DFT results

formula  space group  system  method  volume [Å³ per atom]  experiment
AlIn2GaO6  R3  -  DFT (PBE)  11  -
Mo₂Hf₃N₅  Immm  -  SevenNet-l3i5 (machine-learned potential)  11  -
silicon carbide  P3m1  -  Tersoff (force field)  10  SiC (R3m): volume = 10.36 Å³/atom (diffraction)
SnHfN₂F₂  P4̄m2  -  DFT (PBEsol)  12  -
CuCsO₂  Cmcm  -  PET-MAD-S 1.6 (machine-learned potential)  22  volume = 21.59 Å³/atom (diffraction)
MoHfN₂  P6₃/mmc  at 4 GPa  MACE-MPA-0 (machine-learned potential)  11  -
Pb₂BiLiO₆  R3  -1% biaxial strain in the (0001) plane  vdW-DF-C09  14  -
W₂NbCN₂  P3m1  -  PET-OMat-S (machine-learned potential)  13  -
PbCsCl₂I  Pmmm  -  DFT (PBE)  43  -
BeSiAs₂  R3m  -  DFT (PBEsol)  19  -
PtTiSi₂  Pm  +1% uniaxial strain along [100]  DFT (PBEsol)  15  -
ZnCd₂S₂Se  Imm2  -1.2% uniaxial strain along [010]  DFT (PBEsol)  24  -
lanthanum ferrite  P3̄m1  -  PET-OMat-S (machine-learned potential)  13  LaFeO3 (Pnma): volume = 12.11 Å³/atom (diffraction)
HfGeSn2O8  Pmm2  -  r2SCAN+rVV10  11  -
Zn₄MgO₅  P3m1  P3m1 order with 10% unlike pairs  DFT (PBEsol)  12  -
alpha-Ta5Si3  I4/mcm  +2.4% biaxial strain in the (001) plane  DFT (PBEsol)  16  unstrained Ta5Si3 (I4/mcm): volume = 15.76 Å³/atom (diffraction)